## Rb₂(NO₂)(OH)·H₂O (Pm, no. 6)
r²SCAN+rVV10 results
computed band gap: 2.8 eV

## Ba₃K₂RbP₃ (Amm2, no. 38)
r²SCAN+rVV10 results
magnetic moment per atom: 0.0 μ_B/atom

## Zr₂LaSi₂ (Cmmm, no. 65)
r2SCAN results
average volume per atom: 22 A^3/atom

## PbPtO2 (Imma)
HSE06 results
magnetic moment per atom: 0.0 μ_B/atom

## MgZn2-type Tc₂Zr
r2SCAN results
magnetic moment per atom: 0.0 μ_B/atom

## KGeBr₃ (R3c, no. 161)
r²SCAN+rVV10 results
total (electronic + ionic) dielectric constant: 11

## CdMg₂As₂ (P-3m1, no. 164)
r²SCAN+rVV10 results
computed band gap: 0.6 eV

## PbSO₄ (P3₂21, no. 154)
HSE06 results
computed minimum direct band gap: 6.04 eV

## Nb₂BN (Cmcm, no. 63)
r²SCAN+rVV10 results
average volume per atom: 11 A^3/atom

## Tl₄BSe₃Cl (R3m, no. 160)
at 0 K, r²SCAN results
largest clamped electro-optic coefficient: 16.24 pm/V
clamped n³r along the optimal direction: 280.9 pm/V
maximum clamped n³r/ε (ε along the applied field): 10.28 pm/V

## rutile TiO2 (P42/mnm)
vdW-DF3-opt2 results
formation energy: -3.3 eV/atom
experiment: formation enthalpy = -218 kcal/mol (rutile, 298 K)

## Ga₂SrI₄ (I4/mmm, no. 139)
r²SCAN+rVV10 results
computed band gap: 1.7 eV

## Ca₃C₃S (Cm, no. 8)
r2SCAN results
formation energy: -0.8 eV/atom

## PdSb (Pm-3m)
r²SCAN, for the best-conducting or the mean polarisation results
energy of the lowest-lying plasmon mode for the most conducting or the mean polarization: 16.01 eV

## HfK₂Se₃ (C2/m, no. 12), gap: G0W0
the Bethe-Salpeter equation (on r²SCAN's bands, from G0W0's gap) results
computed excitation energy of the lowest bright exciton (using the G0W0 quasiparticle gap): 3.13 eV

## NdBO₃ (Pnma, no. 62)
r2SCAN results
average volume per atom: 12 A^3/atom
experiment: volume = 11.73 Å³/atom (diffraction)

## NaSbTe2 (R-3m)
HSE06 results
computed minimum direct band gap: 1.51 eV
density ρ: 5.27 g/cm3
energy relative to competing phases: 8 meV per atom
experiment: NaSbTe2 (alloy, Fm-3m): band gap = 0.47 eV; NaSbTe2 (cubic, Fm-3m): density = 5.24 g/cm³ (calculated from lattice parameters; quenched, metastable)

## AuBaLi₈ (P-3m1, no. 164)
r²SCAN+rVV10 results
average volume per atom: 24 A^3/atom

## WBiK₅O₄ (C2, no. 5), spin polarization neglected
r2SCAN results
formation energy: -1.7 eV/atom

## K2ThO3 (C2/c)
HSE06 results
computed minimum direct band gap: 5.26 eV

## BiBrF2 (P-3m1)
r²SCAN+rVV10 results
density ρ: 6.47 g/cm3
energy relative to competing phases: 91 meV per atom
atomization energy per atom: 3.41 eV/atom

## CaHf(NH2)6 (P-1)
r²SCAN+rVV10 results
average volume per atom: 10 A^3/atom

## ZrLi₂S₃ (Immm, no. 71)
r2SCAN results
electronic contribution to the dielectric constant: 7.19
min ω_opt(Γ): 26 cm⁻¹
highest phonon frequency at Γ with the non-analytical term correction: 435 cm⁻¹
mean polar phonon frequency: 27 cm⁻¹

## PtTe (R-3m, no. 166)
vdW-DF-cx results
formation energy: -0.3 eV/atom

## cubic BaTiO3 (Pm-3m)
r2SCAN results
average volume per atom: 13 A^3/atom
experiment: volume = 13.14 Å³/atom (298 K, diffraction)

## Bi₂Mg₂Ba (P-3m1, no. 164)
HSE06 results
computed band gap: 1.1 eV

## CsLiTe (P-6m2)
HSE06 results
computed band gap: 2.7 eV

## CrB-type AlHf, ion: Al, by: vacancy, directions: 1
a learned potential (on structures that it relaxed and DFT didn't) results
vacancy-mediated Al migration barrier (MLIP): 0.99 eV

## Sc₂O₃ (R-3c, no. 167)
DD-r²SCANH results
computed band gap: 7.0 eV
experiment: Sc2O3 (Ia-3): band gap = 6.3 eV

## PdSiAs (P2₁3, no. 198)
r2SCAN results
magnetic moment per atom: 0.0 μ_B/atom

## Os₂LaSi₂ (I4/mmm, no. 139)
PBEsol results
phonon-limited (1/ρ)(dρ/dT) at T = 300 K: 0.37 % per K

## Zr₂S₃ (C2/m, no. 12)
r²SCAN, for the best-conducting or the mean polarisation results
energy of the lowest-lying plasmon mode for the most conducting or the mean polarization: 20.14 eV